First-principles data

ordered Cd0.5Hg0.25Zn0.25Te [P3m1, no. 156], +2.25% shear deformation between [0001] and [11-20] by GGA-PBEsol → calculated smallest direct gap 0.164 eV
barium silver sulfide BaAg2S2 [P-3m1, no. 164] by PBE0+SOC → calculated smallest direct gap 2.702 eV
ordered In0.2Ga0.6Al0.2N [R3m, no. 160], biaxially strained by +0.8% in the (0001) plane by HISS → calculated smallest direct gap 2.860 eV, energy relative to the unstrained cell 2.078 meV/atom, mean in-plane stress, positive in tension 3.504 GPa
barium gold antimonide Ba2AuSb [Fm-3m, no. 225], biaxially strained by +1.5% in the (001) plane by M08-HX → calculated smallest direct gap 3.195 eV
orthorhombic magnesium silicon nitride [Pna21, no. 33], biaxially strained by -0.8% in the (001) plane by GGA-PBEsol → calculated smallest direct gap 4.546 eV; vs measured: MgSiN2 (Pna21): smallest direct gap = 6.35 eV (film, optical transmittance)
Cd3Hg3Se2Te4 [Cm], +1.2% uniaxial strain along [010] by CAM-B3LYP → calculated smallest direct gap 2.957 eV
ordered Cd0.75Hg0.25Se0.25Te0.75 [R3m, no. 160] by HSE → calculated smallest direct gap 0.821 eV
cesium sodium telluride Cs3NaTe [Pm-3m, no. 221] by HSE → calculated smallest direct gap 0.843 eV
AlPSe4 [I-4] by TASK → calculated smallest direct gap 2.602 eV
scandium orthovanadate (ScVO4) [P2/c, no. 13], under uniaxial strain of -0.8% in the [010] direction by HSE → calculated smallest direct gap 3.556 eV; vs measured: unstrained ScVO4 (I41/amd): optical gap = 3.49 eV (77 K, lowest band of the luminescence excitation spectrum)
ordered Sc0.25In0.25Ga0.5N [I-4, no. 82], using the YInGa2N4 cell parameters by evGW0@r2SCAN → calculated smallest direct gap 2.715 eV
Ga3Al2P2Sb3 [R3m] by HSE → calculated smallest direct gap 0.879 eV
ordered Cs0.5Rb0.5H [R3m, no. 160] by HSE → calculated smallest direct gap 3.601 eV, hole mass (harmonic mean over directions) 0.855 m_e, shear modulus (Hill average) 6.93 GPa, Young's modulus (Hill average) 17.10 GPa, elastic constant C11 20.20 GPa, elastic constant C12 7.07 GPa
rubidium scandium gallium bromide Rb2ScGaBr6 [R-3, no. 148] by DD-r2SCANH → calculated smallest direct gap 4.670 eV
HgMgSe2 [Pmc21], +3.6% biaxial strain in the (001) plane by HSE → calculated smallest direct gap 1.382 eV, energy relative to the unstrained cell 18.20 meV/atom, mean in-plane stress, positive in tension 2.808 GPa
Cu2ZnSnSe3Te [Cm, no. 8], biaxially strained by +2.4% in the (001) plane by HSEsol+SOC (remark: doubtful) → calculated smallest direct gap 0.233 eV
cadmium gallium tin oxide CdGa2SnO6 [P-3m1, no. 164] by M06-HF → calculated smallest direct gap 7.997 eV
Al2BAs3 [I-4m2, no. 119], biaxially strained by -1.5% in the (001) plane by HSE → calculated smallest direct gap 1.716 eV
ordered CaSn0.5Ge0.5Se2 [P2/m, no. 10], ε_biax = -2.25% in the (001) plane, all other strains zero by LDA → calculated smallest direct gap 0.802 eV
Mg2CdZn3O6 [P3m1] by LDA → calculated smallest direct gap 1.425 eV
NaPtPS4 [I4/mcm, no. 140], pressurized to 1 GPa by LDA → calculated smallest direct gap 1.534 eV
B-Ta2O5 [C2/c], -0.5% biaxial strain in the (001) plane by HISS → calculated smallest direct gap 5.806 eV; vs measured: unstrained Ta2O5 (Amm2): band gap = 4.0 eV (powder, diffuse reflectance)
LaGaSe2 [Pm] by HISS → calculated smallest direct gap 1.770 eV
Hf-Ru-Ir-Al compound HfRuIrAl [F-43m, no. 216] by HSE → calculated smallest direct gap 0.648 eV